Computed values

PET-OMat-S (machine-learned potential) run on lead lanthanum sulfide Pb2LaS3 [#164] finished: energy of formation = -1.04 eV/atom
revTPSS run on intermetallic Cu3Pt [#25] (remark: doubtful: it includes the strain energy of another functional's geometry) finished: energy of formation = -0.08 eV/atom; vs experiment: Cu3Pt (Pm-3m): formation enthalpy = -43.2 kJ/mol
MACE-MPA-0 (machine-learned potential) run on lanthanum nickel platinum silicide La4NiPt3Si4 [#5] finished: energy of formation = -1.05 eV/atom
OFR2 run on D022 niobium trialuminide finished: energy of formation = -0.45 eV/atom